DFT results

With PBEsol, we obtain for TiCr3Al2C2 (P3m1) (+2.4% uniaxial strain along [11-20]) a volume of 11.5 Å³/atom.
Calculations on zinc-blende NbN (F-43m) with PBEsol yield a volume of 13.1 Å³/atom. Experimentally, NbN (Fm-3m) has a volume of 10.50 Å³/atom (diffraction).
Calculations on ordered Hf0.25Zr0.5Ti0.25O2 (Pmm2) with PBEsol yield a volume of 10.4 Å³/atom.
With PBE, we obtain for CrMoN2 (P-3m1) (-0.5% biaxial strain in the (10-10) plane) (remark: doubtful) a volume of 9.1 Å³/atom.
Calculations on indium manganite (MnInO3) (R3m) with PBEsol (remark: not the ground state) yield a volume of 11.5 Å³/atom.
Calculations on Hf2PtNiSi4 (Pm) with PBE yield a volume of 16.1 Å³/atom.
With PBE+D3(BJ), we obtain for VNbTe4 (P-6m2) a volume of 24.8 Å³/atom.
Calculations on Zn2TeSe (P-4m2) (+0.5% biaxial strain in the (100) plane) with RPBE yield a volume of 28.6 Å³/atom.
Calculations on Co2NiSi6 (Immm) (at 15 GPa) with PBE yield a volume of 12.0 Å³/atom.
With PBEsol, we obtain for CuAl2O2S2 (Imma) (+1% uniaxial strain along [010]) a volume of 13.0 Å³/atom.
With PBEsol, we obtain for FeCoMnNi (Pmmm) (+1% uniaxial strain along [100]) a volume of 10.4 Å³/atom.
With PBE, we obtain for VNbO4 (Pmma) (-1.5% uniaxial strain along [010]) a volume of 17.8 Å³/atom.